* orthorhombic antiperovskite Ba3SiO: r2SCAN r2SCAN-BTE κ_l ∥ a at 300 K 1.32 W/(m K), b-axis κ_l at T = 300 K obtained by solving the BTE with the r²SCAN functional 1.39 W/(m K), r2SCAN BTE lattice thermal conductivity along c at 300 K 1.44 W/(m K), mean free path above which phonons carry half of the heat at 300 K (Boltzmann transport, r²SCAN) 9.3 nm, isotopically pure average lattice thermal conductivity at 300 K (r2SCAN, BTE) 1.39 W/(m K), four-phonon scattering rate of heat-carrying phonons normalized to their total rate at 300 K (Boltzmann equation, r2SCAN functional) 12.2 % [lab value: thermal conductivity 1 W/(m K) (polycrystal, 87% dense, 300 K, less the electrons' part, laser flash)]
* orthorhombic perovskite strontium zirconate (space group Pnma): r²SCAN+rVV10 average volume per atom 13.8 Å3/atom [lab value: volume 13.79 Å³/atom (diffraction)]